Calculated properties

## ordered W₀.₅Mo₀.₅S₂ [No. 8], atomically thin sheet, layer count 2
rev-vdW-DF2 results
theoretical band gap: 1.3 eV
experimental value: W0.5Mo0.5S2 (alloy, P63/mmc): optical gap = 1.87 eV (1 layer, reflectance contrast at room temperature)

## NiTa₄V [No. 38]
PBEsol+DMFT results
theoretical band gap: 0.0 eV

## InNi₂Sn₂ (100) [No. 59], 6.6 Å thick
HSE06 results
theoretical band gap: 0.0 eV

## Al₃CoNi₂Ru₂ (11-20) [No. 160], 8.2 Å thick
HSE06 results
theoretical band gap: 0.0 eV

## ZrNbFe2Co2 [Imm2]
r2SCAN results
theoretical band gap: 0.0 eV

## HfTiC2 [Pmmn], (100) surface, 9.5 Å film
HISS+SOC results
theoretical band gap: 0.0 eV

## Ga₂LaPt (100) [No. 63], 8.7 Å thick
PBEsol results
theoretical band gap: 0.0 eV

## C₂InSSc₄ (11-20) [No. 187], 8.4 Å thick
vdW-DF3-opt1 results
theoretical band gap: 0.0 eV

## Nb [Fd-3m], (111) surface, 6.6 Å film
PBEsol+DMFT results
theoretical band gap: 0.0 eV
experimental value: bulk Nb (Im-3m): band gap = 0 eV (a metal, no gap)

## InPdPtY, (110)-oriented slab, thickness ~12 Å, Cd replacing the outermost In atoms
HISS results
theoretical band gap: 0.0 eV

## AuInTe₂ [No. 121]
HSE06 results
theoretical band gap: 1.8 eV

## alpha-cristobalite GeO₂ (101) [No. 92], 12.3 Å thick
HISS results
theoretical band gap: 6.1 eV
experimental value: bulk GeO2 (rutile, P42/mnm): band gap = 4.68 eV (10 K, optical absorption)

## BSeTa [No. 166], atomically thin sheet, layer count 2
rev-vdW-DF2 results
theoretical band gap: 0.0 eV

## Al2O3 [P21/c], (010) surface, 6.0 Å film
WC results
theoretical band gap: 3.8 eV
experimental value: bulk Al2O3 (phase not stated): band gap = 8.8 eV (direct)

## Cu8GaAl2 [P-1], (100) surface, 10.6 Å film
HSE06 results
theoretical band gap: 0.0 eV

## ScSe₅ [No. 63], atomically thin sheet, layer count 1
r²SCAN+D3(BJ) results
theoretical band gap: 0.0 eV

## InSeO3F [P-1], (001) surface, 13.1 Å film
HSE06 results
theoretical band gap: 4.6 eV

## MgO₄Os, (010)-oriented slab, thickness ≈ 13 Å, indexed as {110} in the underlying tetragonal cell
TASK results
theoretical band gap: 0.0 eV

## GeTe₂Y₃ (010) [No. 12], 6.3 Å thick
HSE06 results
theoretical band gap: 0.0 eV

## FeNiZn₂ (110) [No. 123], 7.4 Å thick
HSE06 results
theoretical band gap: 0.0 eV

## Lu₄O₄Te₃ [No. 12]
PBEsol results
theoretical band gap: 0.3 eV

## Bi₂SnZn (110) [No. 122], 4.6 Å thick
r2SCAN results
theoretical band gap: 0.5 eV

## CoNi₂Se₄ (010) [No. 12], 9.0 Å thick
PBEsol results
theoretical band gap: 0.0 eV

## Hf5TaW2C8 [P2/m]
r2SCAN results
theoretical band gap: 0.0 eV